Calculated properties

Lu2Hf2O7 pyrochlore; PBEsol (remark: doubtful); harmonic mean of the directional hole effective masses: 0.760 mₑ
SnSb2Te4, two-dimensional crystal, +6% uniaxial strain in its plane, at right angles to a shortest lattice vector, other dimensions held; PBEsol; VBM depth below vacuum: 4.96 eV
ordered Mg0.75Zn0.25O (#123), -4.5% uniaxial strain along [001], other dimensions held; rigid-ion Morse (force field); E_strain: 22.28 meV atom⁻¹; stress along the uniaxial loading direction (positive for tension): -18.75 GPa
ordered Mg0.375Zn0.625Te (#6); r2SCAN; V/N: 30.5 A^3/atom
CdHgZnSe3 (#8); PET-OMAD-S (machine-learned potential); G_VRH: 18.33 GPa; E_VRH: 49.46 GPa; Poisson's ratio from the Hill-averaged bulk and shear moduli: 0.349; polycrystalline longitudinal sound velocity: 3.490 km s⁻¹; transverse acoustic velocity v_T in polycrystalline form: 1.681 km s⁻¹; Debye temperature from elastic wave velocities: 189.3 K
Nb3ReS8 (#160); PBE+D3(BJ); V/N: 17.9 A^3/atom
Y2ScGaN4 (#166); PET-OMat-S (machine-learned potential) (remark: without LO-TO splitting); maximum zone-center phonon frequency (no LO-TO splitting): 592 cm⁻¹
ZrI4 (#13); HSE06@PBE; calculated E_gap: 2.96 eV
SbInNi2O6 (R3), +3% biaxial strain in the (0001) plane, other dimensions held; PBEsol; maximum local spin moment: 1.414 Bohr magnetons; E_strain: 23.95 meV atom⁻¹; mean biaxial stress (tension positive): 11.36 GPa; vs experiment: unstrained SbInNi2O6 (trigonal corundum-related Ni3TeO6 type, R3): ordered moment = 1.89 μB (for Ni, 1.7 K, neutron powder diffraction)
Cd2TiSnO6 (#146), -1% biaxial strain in the (0001) plane; PET-OMAD-S (machine-learned potential); V/N: 12.3 A^3/atom
hcp Hf; PBEsol; lowest q = 0 optical phonon frequency ν_opt (minus sign if imaginary): 78.96 cm⁻¹
ZnSiN2 (P3m1), +1% biaxial strain in the (11-20) plane; PBE; strain component in the direction normal to (11-20): -0.590 %
ordered Mg0.4Zn0.6O (#8); SCAN; average electron effective mass: 0.27 mₑ
FeNiB2 (#38); PBEsol; cell parameter a: 2.992 angstrom; b-axis length: 2.852 angstrom; cell parameter along the c axis: 7.262 angstrom; density: 7.298 g/cm³; mean NN distance: 1.950 angstrom; shortest center-to-vertex distance in the Ni coordination polyhedron: 2.066 angstrom
calcite-type GaBO3 (#167), +2% biaxial strain in the (10-10) plane; PBEsol; V/N: 8.8 A^3/atom; vs experiment: unstrained GaBO3 (R-3c): volume = 8.53 Å³/atom (100 K, diffraction)
BiSbSe3, two-dimensional crystal, +2.25% biaxial strain in its plane; PBEsol (remark: without LO-TO splitting); maximum zone-center phonon frequency (no LO-TO splitting): 188 cm⁻¹
NbTiSe3Te (P3m1), -0.75% biaxial strain in the (0001) plane; r2SCAN+rVV10 (remark: doubtful: the average over energy may be far from the value at the Fermi level itself, and can even change the other way); DOS within ~0.2 eV of E_F: 0.730 states/eV per atom
ZnIn (#51), on the lattice of MgZn; PBE; lowest q = 0 optical phonon frequency ν_opt (minus sign if imaginary): 51.85 cm⁻¹
NiS (#225), +3% uniaxial strain along [111]; PBE (remark: doubtful); DOS within ~0.4 eV of E_F: 0.678 states/eV per atom
Ge5C7 (#156), -2% biaxial strain in the (0001) plane; rVV10; calculated E_gap: 0.00 eV
Fe3AlO6 (R3), -0.8% uniaxial strain along [0001]; PBE; cell parameter a: 4.985 angstrom; cell parameter along the c axis: 13.60 angstrom; density: 4.943 g/cm³; mean NN distance: 1.912 angstrom; shortest center-to-vertex distance in the Al coordination polyhedron: 1.884 angstrom; distance from aluminum to the furthest atom in its first coordination sphere: 1.980 angstrom
Sr2ZnN2 (#139), +1% biaxial strain in the (001) plane; PBEsol; E_strain: 1.351 meV atom⁻¹; mean biaxial stress (tension positive): 1.363 GPa
Li2TiWO6 (R3); PW91; ΔH_f: -2.56 eV/atom
ScBCO, sheet; HSE06; calculated E_gap: 1.20 eV